Al2Se2S3 in C2/m
functional: SevenNet-0+D3(BJ) (machine-learned potential)
cell volume per atom: 22 Å^3/atom

AgCu4Al3 in P3m1
functional: SevenNet-0 (machine-learned potential)
cell volume per atom: 14 Å^3/atom

Al1 V1 W1 in P3m1
functional: DFT-PBEsol
cell volume per atom: 15 Å^3/atom

Ga1 In3 S1 Se2 Te1 in P2/m
functional: r²SCAN+D3(BJ)
cell volume per atom: 29 Å^3/atom

Co2 Nb3 Rh1 in Cm
functional: DFT (r2SCAN)
cell volume per atom: 15 Å^3/atom

MgCdTaPd9 in I4/mmm
functional: MACE-MPA-0 (machine-learned potential)
cell volume per atom: 16 Å^3/atom

Ga5 La4 Y1 in P4/mmm
functional: DFT-PBEsol
cell volume per atom: 25 Å^3/atom

BaH2TeO2F4 in Pmn21
functional: DFT-PBEsol
cell volume per atom: 13 Å^3/atom

Ag1 Hf2 Nb1 in P4/mmm
functional: DFT (r2SCAN)
cell volume per atom: 20 Å^3/atom

mercury selenide in Cmc2$_1$
functional: DFT (r2SCAN)
cell volume per atom: 30 Å^3/atom
measured: HgSe (F-43m): volume 28.07 Å³/atom (diffraction)

potassium sodium niobate in P4/mmm
functional: hybrid DFT (HSE06)
cell volume per atom: 12 Å^3/atom

Mg1 Pb2 Sn2 Te5 in Cm
functional: DFT-PBEsol
cell volume per atom: 31 Å^3/atom

Ir2Rh3Pt2 in C2/m
functional: PET-OMAD-S (machine-learned potential)
cell volume per atom: 14 Å^3/atom

Fe2Rh3Cu in P-3m1
functional: MACE-MPA-0 (machine-learned potential)
cell volume per atom: 13 Å^3/atom

Al1 Ca4 Zn2 in R-3m
functional: DFT (LDA)
cell volume per atom: 25 Å^3/atom

BaWN3 in C2/m
functional: hybrid DFT (HSE06)
cell volume per atom: 17 Å^3/atom

Ba2Ga3Al4Ge in P-4m2
functional: SG4
cell volume per atom: 22 Å^3/atom

In1 Pd1 Sr1 in P-62m
functional: DFT (r2SCAN)
cell volume per atom: 25 Å^3/atom

B1 Ga1 P2 Si4 in I-4
functional: mBEEF
cell volume per atom: 17 Å^3/atom

Ca1 Pb4 S5 in Immm
functional: DFT-PBEsol
cell volume per atom: 25 Å^3/atom

Ca3Zn11 in Immm
functional: DFT (r2SCAN)
cell volume per atom: 18 Å^3/atom

Fe1 Mo3 Ta2 in R-3m
functional: DFT (r2SCAN)
remark: doubtful
cell volume per atom: 16 Å^3/atom

K2 Sb1 Sc1 Te4 in P2/m
functional: PET-OMAD-S+D3(BJ) (machine-learned potential)
cell volume per atom: 31 Å^3/atom

Al4 Co1 Ir2 Ni1 in C2/m
functional: DFT (r2SCAN)
cell volume per atom: 13 Å^3/atom

Li1 Na1 O2 in Cmmm
functional: MACE-MPA-0 (machine-learned potential)
cell volume per atom: 13 Å^3/atom

Co1 F4 Rb2 in I4/mmm
functional: MACE-MPA-0 (machine-learned potential)
cell volume per atom: 18 Å^3/atom

Al2 Pt1 Si1 Sr1 in I4mm
functional: DFT-PBEsol
cell volume per atom: 19 Å^3/atom

NbW2 in Cmmm
functional: PET-MAD-S 1.6 (machine-learned potential)
cell volume per atom: 17 Å^3/atom

Ca1 La4 N4 in I4/m
functional: DFT-PBEsol
cell volume per atom: 20 Å^3/atom

titanium monotelluride in Pnma
functional: DFT (r2SCAN)
cell volume per atom: 22 Å^3/atom
measured: TiTe (P63/mmc): volume 20.34 Å³/atom (diffraction)

Co3 Ni3 W2 in R32
functional: MACE-MPA-0 (machine-learned potential)
cell volume per atom: 12 Å^3/atom

Ru2CuAl6 in C2/m
functional: DFT-PBEsol
cell volume per atom: 14 Å^3/atom